DFT results

[LAK] tetragonal Fe2Co2N [#123]: DOS within ~0.2 eV of E_F = 0.493 states/eV per atom, spin polarization ratio near the Fermi energy = -79.89 %, maximum site-projected spin moment = 2.903 μ_B
[B3LYP] tetragonal SrMnBi2 [#119], +0.75% strain applied along the [110] axis: maximum site-projected spin moment = 4.152 μ_B; vs lab value: SrMnBi2 (I4/mmm): ordered moment = 3.75 μB (for Mn, at 10 K, by neutron diffraction, on a single crystal)
[PBEsol] trigonal GeSi2 [#156], +2% strain applied along the [0001] axis: effective mass of electrons = 0.27 m0
[PET-OMAD-S (machine-learned potential)] monoclinic WPdSi [#8]: compression modulus = 225 GPa